Calculated properties

Calculations on AuTeI (space group P2<sub>1</sub>/c) with HSE06 yield a calculated energy band gap of 1.39 eV. Measurements on AuTeI (P21/c) find an optical gap of 0.9 eV (approximate value, spectral reflectance).
Calculations on Mg<sub>3</sub>BiSb (space group P3m1) with HSE06 yield a calculated energy band gap of 0.43 eV.
Calculations on Ca2ThI6 (space group P3m1) with HSE06 yield a calculated energy band gap of 0.78 eV.
With HSE06, we obtain for MgZnB4C4 (space group P2/m) a calculated energy band gap of 1.67 eV.
With PBE, we obtain for LiBC<sub>4</sub>N<sub>4</sub> (space group P-43m) a calculated energy band gap of 6.38 eV.
With HSE06, we obtain for NiCoPt2O6 (space group Cmmm) a calculated energy band gap of 2.70 eV.
With r2SCAN, we obtain for ScCrWO<sub>6</sub> (space group P4<sub>2</sub>nm) a calculated energy band gap of 1.68 eV.
Calculations on VO (space group C2/m) with HSE06 yield a calculated energy band gap of 3.26 eV.
With HSE06, we obtain for Cs<sub>2</sub>PdBr<sub>6</sub> (space group I4/mmm) a calculated energy band gap of 1.11 eV. In the lab, Cs2PdBr6 (vacancy-ordered perovskite, Fm-3m) shows a band gap of 1.6 eV (direct).
With HSE06, we obtain for Na<sub>2</sub>TiN<sub>2</sub> (space group I-42d) a calculated energy band gap of 3.13 eV.
Calculations on Cr2TaO6 (space group P21) with HSE06+D3 yield a calculated energy band gap of 1.50 eV.
Calculations on TlLaCd2S4 (space group R-3m) with HSE06 yield a calculated energy band gap of 1.86 eV.
Calculations on K<sub>2</sub>As<sub>3</sub> (space group Fmmm) with HSE06 yield a calculated energy band gap of 0.83 eV.
With PBE, we obtain for Mg<sub>2</sub>Si (space group I4/mcm) a calculated energy band gap of 0.00 eV. In experiments on Mg2Si (Fm-3m), the band gap is 0.77 eV (extrapolated to 0 K).
Calculations on Hf2Rh2SiTe (space group P-4m2) with HSE06 yield a calculated energy band gap of 1.28 eV.
With HSEsol, we obtain for Ag2SnTe2 (space group P-3m1) a calculated energy band gap of 0.65 eV.
Calculations on Be<sub>2</sub>CrO<sub>4</sub>F<sub>2</sub> (space group P31m) with HSE06 yield a calculated energy band gap of 3.32 eV.
Calculations on antiperovskite Rb<sub>3</sub>OBr with HSE06 yield a calculated energy band gap of 1.61 eV.
Calculations on ZrNbSe<sub>4</sub> (space group P2/m) with r2SCAN+rVV10 yield a calculated energy band gap of 0.00 eV.
Calculations on Ba<sub>3</sub>Fe<sub>2</sub>O<sub>5</sub>Te (space group P4/mmm) with r2SCAN yield a calculated energy band gap of 0.52 eV.
With r2SCAN, we obtain for NaRaSF (space group R-3m) a calculated energy band gap of 3.32 eV.
Calculations on Li<sub>2</sub>PbO<sub>2</sub> (space group P2<sub>1</sub>/m) with r2SCAN yield a calculated energy band gap of 2.64 eV.
Calculations on NaBiHgF<sub>6</sub> (space group P3) with HSE06 yield a calculated energy band gap of 4.73 eV.
Calculations on U<sub>7</sub>B<sub>2</sub>C<sub>7</sub> (space group Cmmm) with r2SCAN yield a calculated energy band gap of 0.00 eV.